Calculated properties

[PET-OMAD-S (machine-learned potential)] ordered Hg0.2Mg0.8S0.2Se0.8 in R3m: energy of formation = -1.04 eV/atom
[r²SCAN+D3(BJ)] Cu2 S1 Te3 V1 in Cm: energy of formation = -0.29 eV/atom
[mBEEF] Nb2 Ni1 Ti1 in P4mm: energy of formation = -0.10 eV/atom
[LDA] C1 Ge1 Ta2 in P6_3/mmc: energy of formation = -0.58 eV/atom
[WC] Au2Al2Se3S in P1 (remark: doubtful: it includes the strain energy of another functional's geometry): energy of formation = -0.53 eV/atom
[HSE06] Cu4 Ti3 in I4/mmm: energy of formation = -0.12 eV/atom; vs expt.: formation enthalpy -68 kJ/mol (calorimetry)
[HSE06] Fe4 Mg1 Ti1 in F-43m (remark: doubtful: it includes the strain energy of another functional's geometry): energy of formation = 0.03 eV/atom
[LDA] Al3 Ga1 O8 Si1 in Cm (remark: doubtful: it includes the strain energy of another functional's geometry): energy of formation = -3.11 eV/atom
[r²SCAN+rVV10] Pb1 S2 Sn1 in P2_1/m: energy of formation = -0.64 eV/atom
[LDA] ordered Hg0.5Zn0.5Se0.75Te0.25 in Pm: energy of formation = -0.37 eV/atom
[LDA] alarsite (AlAsO4): energy of formation = -2.11 eV/atom; vs expt.: formation enthalpy -1431.1 kJ/mol (298.15 K)
[PBEsol] Hg1 Pb3 Se2 Te2 in R3m: energy of formation = -0.34 eV/atom
[HSE06] Ag1 Cs2 Sb1 in Cmcm: energy of formation = -0.46 eV/atom
[r²SCAN+SOC] ordered PbCdS1.5Te0.5 in Pm: energy of formation = -0.54 eV/atom
[r²SCAN] Ac1 La1 Rb2 Se4 in P2/m: energy of formation = -2.10 eV/atom
[PBEsol] Cu1 Rh2 Ti3 in P4/mmm: energy of formation = -0.53 eV/atom
[PBEsol] C4 Nb1 V1 W2 in Cmmm: energy of formation = -0.22 eV/atom
[rev-vdW-DF2] NbAuAl2 in P4/mmm: energy of formation = -0.29 eV/atom
[MACE-MPA-0 (machine-learned potential)] Au2AgCuIn2 in C2: energy of formation = -0.07 eV/atom
[PET-OMat-S (machine-learned potential)] Mo4 Nb3 V1 in P4/mmm: energy of formation = -0.08 eV/atom
[LDA] Au5 Tl1 in Cmmm: energy of formation = 0.06 eV/atom
[PET-OMat-S (machine-learned potential)] Al2 Pt1 Ti1 in P4/mmm: energy of formation = -0.69 eV/atom
[PET-OMat-S (machine-learned potential)] Al3 Cu4 Ti1 in I4/mmm: energy of formation = -0.24 eV/atom
[r²SCAN] SrLuAuS3 in Cmcm: energy of formation = -1.76 eV/atom